First-principles data

Within SevenNet-l3i5 (machine-learned potential), I substituting for Se in CdHgSSe (space group P3m1) (1 in 9) is found to have a substitution energy E$_{sub}$ of -0.04 eV.

A silicon dopant on an aluminum site in GaAlAs$_2$ (space group P$\bar{4}$m2) (under +2% of biaxial strain in the (001) plane, 1 in 8) was studied in PBE+D3(BJ), where its substitution energy E$_{sub}$ equals 1.77 eV.

Within GGA-PBEsol, the (100) RbNaLi$_2$O$_2$ surface (space group Pmn2$_1$) (6.9 Å film) is found to have a computed minimum vertical band gap of 1.504 eV.

Within DFT-LDA, a freestanding sheet of 3R-MoSSe (space group R3m) (4 layers) (remark: doubtful: the gap is so narrow that the bands may be crossed or inverted) is found to have a computed E$_{gap}$ of 0.05 eV. Experimentally, MoSSe (P3m1) has a band gap of 1.96 eV (film, 1 layer, 13 K, scanning tunnelling spectroscopy).

Within PET-OMAD-S (machine-learned potential), the (100) NaInSeTe surface (space group C2/m) (12.0 Å film) is found to have an E$_{surf}$ of 0.14 J/m2.

Within r²SCAN, Se substituting for C (site 1 of 3) in ZrTa5C6 (space group P-3m1) (1 in 24) (remark: doubtful: it includes the strain energy of another functional's geometry) is found to have a substitution energy E$_{sub}$ of 2.61 eV.

A neutral Ge-on-Si antisite (site 3 of 3) in GeSi3C3Sn (space group P3m1) (32-atom cell) was studied in DFT-LDA, where its mean radial displacement of the defect's first coordination shell (positive outward) equals 0.068 angstrom and its maximum displacement of a host atom from its unrelaxed position equals 0.080 angstrom.

A tellurium dopant on an iodine site in Ba$_2$AgO$_6$I (space group Fm$\bar{3}$m) (1 in 4) was studied in GGA-PBE (remark: doubtful), where its M$_{tot}$ per cell equals 0.000 Bohr magnetons and its largest local magnetic moment (spin contribution) equals 0.000 Bohr magnetons.

Within r2SCAN+D3(BJ), a neutral Bi vacancy (next to 6 S) in Bi2Sb2S3Te3 (space group Cm) (30-atom cell) is found to have a mean radial displacement of the defect's first coordination shell (positive outward) of 0.280 angstrom and a maximum displacement of a host atom from its unrelaxed position of 0.981 angstrom.

A freestanding sheet of SnSb$_2$Te$_4$ (space group R$\bar{3}$m) (2 layers) was studied in GGA-PBE, where its CBM depth below vacuum equals 4.40 eV.

the (001) CrFe$_2$ surface (space group Fmmm) (5.9 Å film) was studied in MEAM (force field) (remark: not the ground state), where its E$_{surf}$ equals 2.36 J/m2.

Within GGA-PBE, the (001) ReSTe surface (space group F$\bar{4}$3m) (15.0 Å film) is found to have a work function φ of 4.48 eV.